Calculated properties

At the DFT-PBEsol level, CsRbC<sub>2</sub>N<sub>2</sub> in No. 7 (superlattice with a 2 + 2 repeat) shows a formation energy from the elements of -0.22 eV per atom.

At the DFT-PBEsol level, Sc<sub>2</sub>AlGaN<sub>4</sub> in No. 6 (superlattice with a 3 + 3 repeat) (remark: doubtful) shows a directionally averaged hole effective mass (harmonic mean) of 1.560 m_0.

When AgGaS2 (I-42d) is measured, the band gap is 2.75 eV (298 K). At the B3LYP level, silver gallium sulfide (AgGaS<sub>2</sub>) in No. 115 shows a theoretical band gap of 2.11 eV.

At the DFT-r2SCAN level, CuBSeS in No. 24 (superlattice with a 1 + 1 repeat) shows a V/N of 15.4 A^3/atom.

According to rev-vdW-DF2, HfTiTe<sub>4</sub> in No. 10 has a V/N of 28.1 A^3/atom.

According to DFT-PBEsol, LaLuK2F8 in P4/mmm (1 + 1 superlattice) has a crystallographic density D<sub>x</sub> of 4.796 g/cm³, a mean nearest-neighbour (NN) spacing of 2.394 angstrom, a lattice constant a of 3.904 angstrom, a cell parameter along the c axis of 12.36 angstrom, a mean interatomic distance between lanthanum and its 8 nearest neighbouring atoms of 2.384 angstrom and a mean interatomic distance between lutetium and its 8 nearest neighbouring atoms of 2.302 angstrom.

According to GAM, FeNiPd<sub>3</sub>Au in No. 47 (superlattice with a 1 + 1 repeat) has a net magnetization of 0.79 μ_B/atom.

According to MACE-MPA-0 (machine-learned potential), La<sub>2</sub>Ir<sub>3</sub>NiAs<sub>2</sub>P<sub>2</sub> in No. 115 (superlattice with a 1 + 1 repeat) has a highest Γ-point phonon frequency of the simulation cell of 292.1 cm⁻¹.

In the lab, HgTe (F-43m) shows a Poisson's ratio of 0.344 (isotropic average of measured elastic constants), a longitudinal speed of sound of 2.76 km/s (298 K) and a Debye temperature of 147.5 K (calorimetric, limit T to 0 K). At the DFT-PBEsol level, wurtzite mercury telluride shows an elastic stiffness c44 of 11.45 GPa, a Poisson's ratio (Hill) of 0.351, a v<sub>L</sub> (polycrystal) of 2.756 km s⁻¹, a transverse wave speed c<sub>T</sub> in a polycrystalline solid of 1.319 km s⁻¹ and a θ<sub>D</sub> from elastic constants of 135.5 K.

At the DFT-r2SCAN level, Rb2CuAuC4 in P4/mmm (1 + 1 superlattice) (remark: doubtful: two programs disagree under PBEsol) shows a mean interatomic distance between gold and its 2 nearest neighbouring atoms of 1.977 angstrom.

According to DFT-PBEsol, BaGa3Ge in I4mm has a V/N of 22.3 A^3/atom.

According to PET-OMat-S (machine-learned potential), MgRuZn in No. 38 has a formation energy from the elements of 0.02 eV per atom.

At the DFT-r2SCAN level, In<sub>3</sub>P<sub>2</sub>As in No. 119 shows a directionally averaged hole effective mass (harmonic mean) of 0.129 m_0.

According to rMS-RPBEl, HfZrTi<sub>2</sub>Ge<sub>2</sub> in No. 11 (superlattice with a 2 + 2 repeat) has a N(E) within ~0.4 eV of E<sub>F</sub> of 0.783 states/eV per atom.

According to PET-OMat-S+D3(BJ) (machine-learned potential), BeAl<sub>2</sub>Te<sub>4</sub> in No. 82 has a bulk modulus B of 40 GPa.

At the DFT-r2SCAN level, Fe<sub>2</sub>Ga in No. 164 shows a formation energy from the elements of -0.12 eV per atom.

According to PET-OMAD-S (machine-learned potential), YScC<sub>3</sub>N<sub>6</sub> in No. 11 (superlattice with a 2 + 2 repeat) has a polycrystalline shear modulus in the Voigt-Reuss-Hill approximation of 47.41 GPa, a VRH Young's modulus of 124.3 GPa, a Poisson's ratio (Hill) of 0.311, a v<sub>L</sub> (polycrystal) of 7.239 km s⁻¹, a transverse wave speed c<sub>T</sub> in a polycrystalline solid of 3.793 km s⁻¹ and a θ<sub>D</sub> from elastic constants of 557.4 K.

According to PET-MAD-S 1.6 (machine-learned potential), TiRh4Cd2Al in P4/mmm has a V/N of 15.1 A^3/atom.

At the rVV10 level, HfNbSe2Te2 in P3m1 shows an elastic stiffness c33 of 47.09 GPa, an elastic stiffness c44 of 13.67 GPa, a highest Γ-point phonon frequency of the simulation cell of 248.7 cm⁻¹ and a Poisson's ratio (Hill) of 0.237.

Experimentally, W (Im-3m) has a volume of 15.85 Å³/atom (diffraction). At the PET-OMAD-S (machine-learned potential) level, bcc tungsten shows a V/N of 15.7 A^3/atom.

According to DFT-r2SCAN, WMoRuRh in No. 99 (superlattice with a 1 + 1 repeat) has a formation energy from the elements of -0.05 eV per atom.

At the PET-OMat-S (machine-learned potential) level, Cr3Mo3Si2 in R-3 (2 + 2 superlattice) shows a formation energy from the elements of -0.27 eV per atom.

According to r2SCAN+rVV10, TaOF<sub>2</sub> in No. 123 has a N(E) within ~0.4 eV of E<sub>F</sub> of 0.456 states/eV per atom.

According to PET-OMat-S (machine-learned potential), TiCo<sub>2</sub>CuAlGa in No. 25 (superlattice with a 1 + 1 repeat) has a formation energy from the elements of -0.35 eV per atom.